When a neutral manganese-on-strontium antisite in Sr<sub>2</sub>MnO<sub>4</sub> (space group I4/mmm, #139) (28-atom cell, from the pure elements) is calculated with WC (remark: doubtful: it includes the strain energy of another functional's geometry), the ΔE<sub>f</sub> is 4.90 eV.
Experiment gives PdSi (Pnma) a volume of 14.51 Å³/atom (diffraction). We ran PET-OMAD-S (machine-learned potential) on orthorhombic palladium monosilicide and found that its mean atomic volume is 14.5 Å3/atom.
We ran DFT (PBEsol) on SnPbSi2O8 (space group Pm) and found that its mean atomic volume is 10.4 Å3/atom.
We ran DFT (r2SCAN) on Hf<sub>8</sub>Zr<sub>4</sub>AlGa<sub>3</sub> (space group Fmm2, #42) and found that its formation energy is -0.17 eV per atom.
When a neutral hafnium-site vacancy in hafnium zirconate (space group P-4m2, #115) (24-atom cell, from the pure elements) is calculated with MACE-MPA-0 (machine-learned potential), the ΔE<sub>f</sub> is 15.89 eV.
When a (010) slab of Ti<sub>2</sub>SiGe (space group C2/m, #12) (5.5 Å film) is calculated with DFT (PBE), the theoretical energy gap is 0.00 eV.
We ran DFT (PBEsol) on the (100) surface of Hf2CN (space group C2/m) (4.9 Å film) and found that its E<sub>vac</sub> − E<sub>F</sub> is 3.52 eV.
We ran DFT (PBEsol) on a (010) slab of MgCd<sub>2</sub>SeTe<sub>2</sub> (space group Cm, #8) (4.5 Å film) and found that its ionization energy is 5.72 eV.
We ran hybrid DFT (HSE06) on C substituting for N (site 2 of 3) in YAl7N8 (space group Cmmm) (12.5% C) and found that its theoretical maximum gap around the Fermi energy is 3.152 eV, its theoretical energy of the lowest unoccupied state relative to the highest occupied state is 0.000 eV and its maximum local spin moment is 0.286 μ_B.
We ran DFT (PBEsol) on a sheet of Sb2SeTe2 (under +0.75% of biaxial strain in its plane) (remark: doubtful) and found that its ionization energy is 5.52 eV.
Measurements on Ag (Fm-3m) find a mean surface energy of 1.14 J/m² (crystal-vapour). When a (0001) slab of 4H hexagonal metallic silver (16.9 Å film) is calculated with DFT (PBE), the E<sub>surf</sub> is 0.71 J m-2.
We ran DFT (PBE) on an ultrathin sheet of Zr<sub>3</sub>Se<sub>2</sub>S<sub>4</sub> (remark: doubtful: it includes the strain energy of another functional's geometry) and found that its ΔE<sub>mix</sub> vs. isostructural 2D ZrSe<sub>2</sub> and 2D ZrS<sub>2</sub> is -1.208 meV per atom.